crystal  space group  case  theory  remark  result  expt.
CdS6Zn5  R3  uniaxial ε_[11-20] = +4.5%, ε⊥ = 0  SOGGA  -  hole effective mass (harmonic mean over directions) 0.400 mₑ  -
MgHg8  I4/mmm  -  HSE06  -  computed Eg 0.00 eV  -
D019 trititanium aluminide  -  -  r²SCAN+D3(BJ)-ATM  -  ΔEf -0.31 eV/atom  formation enthalpy -100 kJ/mol
Pb4SeTe4Zn  I4/mmm  -  GFN1-xTB (tight binding)  -  min. optical phonon freq. at Γ (imag. as negative) -80.30 cm⁻¹  -
In2Nb3Zn  P4/mmm  12 GPa  TM  doubtful  N(E) within ~0.2 eV of EF 0.392 states/eV per atom  -
YVO4  I41/amd  -  HSE06  doubtful: it includes the strain energy of another functional's geometry  ΔEf -3.21 eV/atom  -
Mo2S8Ti  C2/m  -  GFN1-xTB (tight binding)  -  min. optical phonon freq. at Γ (imag. as negative) -77.98 cm⁻¹  -
Al4GaN5  I4/m  -  WC  -  conduction-band effective mass 0.45 mₑ  -
Y5Ge2O12  C2/m  -  PBEsol  -  N(E) within ~0.4 eV of EF 0.649 states/eV per atom  -
TiW2NiSi4  Pm  -1.2% uniaxial strain along [010]  HSE06  -  N(E) within ~0.2 eV of EF 0.483 states/eV per atom  -
IrNi5TaW  Amm2  -  HSE06  -  N(E) within ~0.2 eV of EF 0.333 states/eV per atom  -
Y6ScGaN8  P2/m  -  HSE06  -  computed direct band gap 1.318 eV  -
Ga2InAs2Sb  P3m1  -  PET-OMAD-S (machine-learned potential)  -  min. optical phonon freq. at Γ (imag. as negative) 26.99 cm⁻¹  -
F6InMnV  P312  uniaxial ε_[11-20] = -3.6%, ε⊥ = 0  PBEsol+U  -  maximum atom-resolved spin moment 4.669 μB  -
YCd2Ga2  I4/mmm  -  PBEsol  -  average volume per atom 21.0 Å^3/atom  -
BaGe2PdRh  F222  1.5 GPa  r2SCAN  -  cell length a 6.254 Å; lattice constant b 11.72 Å; lattice parameter c 17.55 Å; ρ_calc 7.619 g/cm³; average nearest-neighbor distance ⟨dNN⟩ 2.634 Å; minimum distance from Pd to its nearest neighbors 2.472 Å  -
HfTi2N3  C2/m  -0.5% biaxial strain in the (010) plane  r2SCAN  -  N(E) within ~0.4 eV of EF 0.382 states/eV per atom; total energy per atom referenced to zero strain 1.127 meV per atom; average in-plane stress (tensile positive) -3.277 GPa  -
C20H16Br4InS8Se8  P-1  -  HSE06+D3(BJ)  -  N(E) within ~0.4 eV of EF 0.057 states/eV per atom  -
L12 Ni3Sn  Pm-3m  -  r²SCAN+SOC  -  N(E) within ~0.2 eV of EF 0.680 states/eV per atom  -
BaAs2O4  R-3m  -  rev-vdW-DF2  -  min. optical phonon freq. at Γ (imag. as negative) -63.89 cm⁻¹  -
C4H20Cl6Ir2O6  P-1  biaxially strained by -0.8% in the (001) plane  r²SCAN+D3(BJ)-ATM  doubtful  conduction-band effective mass 4.05 mₑ  -
BeCdSnO4  I-4  -  SevenNet-0+D3(BJ) (machine-learned potential)  -  ΔEf -1.76 eV/atom  -
FeHf2Si  Amm2  -  MACE-MPA-0 (machine-learned potential)  -  shear modulus (VRH average) 64.72 GPa; Hill Young's modulus EH 168.4 GPa; energy difference ΔE with respect to the Cmcm phase -13.54 meV per atom; Poisson's ratio νH in the Hill approximation 0.301; longitudinal wave speed cL in a polycrystal 4.548 km/s; transverse sound velocity vt of the polycrystalline aggregate 2.425 km/s  -
BrErS  Pmmn  -  rVV10  -  average volume per atom 28.8 Å^3/atom  -